Simulation summary

Compound  Symmetry  Case  Theory  Remark  Result  observed
ordered Cd₀.₂₅Zn₀.₇₅Se  I-42m  -  G0W0 from r2SCAN (with r2SCAN's spin-orbit coupling added)  -  calculated least direct gap by G0W0 with spin-orbit coupling 2.29 eV; calculated excess of the least direct gap over the band gap by G0W0 with spin-orbit coupling 0.00 eV  -
CaFe2O4-type BaLa₂O₄  -  -  r2SCAN  -  magnetic moment 0.0 μB/atom  -
As₂CsRu₂  I4/mmm  -  r2SCAN  -  magnetic moment 0.0 μB/atom  -
Sr₃TeO₆ (tristrontium tellurate)  R-3  -  r2SCAN  -  density 4.99 g/cm³; cohesive energy 4.99 eV/atom  -
Ag4ZnGe2S7  Cc  -  the study of doping limits (r2SCAN, against HSE06's band edges)  -  n-type doping limit below the conduction-band bottom 0.789 eV; p-type doping limit above the valence-band top 0.33 eV  -
beta-NaFeO2-type magnesium silicon nitride  -  -  HSE06  -  calculated least direct gap 6.01 eV  MgSiN2 (Pna21): smallest direct gap 6.35 eV (film, optical transmittance)
Mn5Ge3  P63/mcm  (10-12) surface  RPBE  -  adsorption energy of H by RPBE -0.60 eV  -
Al₂GeS  I-42d  (110) surface  the study of adsorption in HSE06 (starting from r2SCAN's structures)  -  adsorption energy of CO by HSE06 -0.48 eV  -
Ba₇Mo₄O₁₉  C2/m  -  r2SCAN  -  formation energy -2.8 eV/atom  -
Ba24Sc23GaO60  Pm  -  HSE06  -  calculated band gap 4.2 eV  -
Hf₂O  Pnnm  (010) surface  r2SCAN  -  work function 3.9 eV  -
ordered Sc₀.₂₅Al₀.₇₅N  Cm  -  r2SCAN  -  density 3.33 g/cm³; energy above competing phases 157 meV/atom; cohesive energy 5.86 eV/atom  -
O₉S₂U  P-1  -  r2SCAN+rVV10  -  density 4.49 g/cm³; energy above competing phases -22 meV/atom; cohesive energy 5.15 eV/atom  -
orthorhombic dibarium silicate  -  (001) surface  band alignment in G0W0 (on r2SCAN's bands)  -  ionisation energy by G0W0 at the most stable face 5.84 eV; electron affinity by G0W0 -1.68 eV  -
Li₃Mo₂Nd₃O₁₂  Ia-3d  -  r2SCAN  4f moments left out  voltage for the loosest Li atom 5.32 V; volume that the loosest Li atom takes up -3.4 Å³; binding energy of the loosest Li atom 5.32 eV; change of the cell's net moment with one Li atom removed 1 μB  -
HfN₄Zr₂  Pnma  -  r2SCAN+rVV10  -  density 8.52 g/cm³; energy above competing phases 45 meV/atom; cohesive energy 7.27 eV/atom  -